Calculated properties

1T-platinum ditelluride, -0.8% biaxial strain parallel to (0001) by HSE (remark: without LO-TO splitting) -> highest optical phonon frequency at Γ 180 cm⁻¹
SrBrI [P4/nmm] by HSE -> calculated Eg 4.75 eV; vs lab value: SrBrI (Pnma): optical gap 5.7 eV (78 K)
CaLaAsTe [R3m], on the lattice of CaLaAsSe by GGA-PBEsol (remark: without LO-TO splitting) -> highest optical phonon frequency at Γ 232 cm⁻¹
InGaPSb [Cc] by BEEF-vdW -> average volume per atom 28.3 Å³ per atom
LaBiO₂Se [P2₁/m] by r²SCAN -> static k value 28.6
MgTiNi2 [Fm-3m], on the lattice of MgZrNi2 by r²SCAN-L -> total magnetic moment per atom 0.01 Bohr magnetons per atom
Sr₃Hf₂PbO₉ [P3̄m1], in the unit cell of Ba₃Hf₂PbO₉ by r²SCAN (remark: without LO-TO splitting) -> highest optical phonon frequency at Γ 793 cm⁻¹
TaMoN2 [Pmm2] by r²SCAN -> cell parameter a 2.862 Å, cell length b 2.903 Å, c-axis length 5.025 Å, volumetric mass density 12.13 g/cm3, mean nearest-neighbour distance 2.193 Å
ZnTlAlSe₃Te [P1], -0.5% biaxial strain parallel to (001) by r²SCAN (remark: without LO-TO splitting) -> highest optical phonon frequency at Γ 352 cm⁻¹
MgLaScCd [F-43m] by r²SCAN -> cell parameter a 7.535 Å, volumetric mass density 4.978 g/cm3, mean nearest-neighbour distance 3.263 Å
MgSnCl6 [R-3] by r²SCAN -> harmonic mean of the directional hole effective masses 1.095 m₀, Hill shear modulus 20.71 GPa, aggregate Young's modulus Y (VRH) 50.20 GPa, elastic tensor component C11 49.44 GPa, elastic tensor component C12 9.48 GPa
V₂MoRh [P4/mmm] by MS-B86bl -> calculated Eg 0.00 eV
CsRbS [F4̄3m] by MS1 -> average volume per atom 43.5 Å³ per atom
Nb₃V₂Zn [Cmmm] by r²SCAN -> calculated Eg 0.00 eV
Sb₂Ge₂O₇ [C2/m], at 12 gigapascals by HLE16 -> calculated Eg 2.45 eV
LiTiNO [Pmmn] by TASK (remark: doubtful) -> harmonic mean of the directional hole effective masses 0.347 m₀
CoFeB2 [Amm2] by GGA-PBEsol -> K0 314 GPa
Cd3Hg2Te5 [R3m] by Stillinger-Weber (force field) -> softest optical mode frequency at q = 0 (negative if unstable) 25.82 cm⁻¹
β-indium(II) selenide, uniaxial strain ε = +2% along [11̄00] by PET-OMat-S+D3(BJ) (machine-learned potential) -> elastic strain energy 1.901 meV atom⁻¹, uniaxial stress (tension positive) 1.027 GPa
Ba4InGa5Si2 [Imm2] by HSE -> calculated Eg 0.00 eV
TiAuB [Cmcm] by LDA -> near-Fermi-level density of states (DOS, window half-width ≈ 0.2 eV) 0.357 states/eV per atom
PoAlGaTe₄ [I4̄] by GGA-PBEsol -> calculated minimum direct band gap 1.222 eV
kawazulite (Bi₂Te₂Se), uniaxial strain ε = -3% along [11̄00] by PET-OMat-S+D3(BJ) (machine-learned potential) (remark: without LO-TO splitting) -> highest optical phonon frequency at Γ 153 cm⁻¹; vs lab value: unstrained Bi2Te2Se (R-3m): highest zone-centre phonon 154.7 cm⁻¹ (4 K, Raman scattering)
Si₃GeSn₂ [I4̄m2], +2% biaxial strain parallel to (001) by GGA-PBEsol -> average volume per atom 25.5 Å³ per atom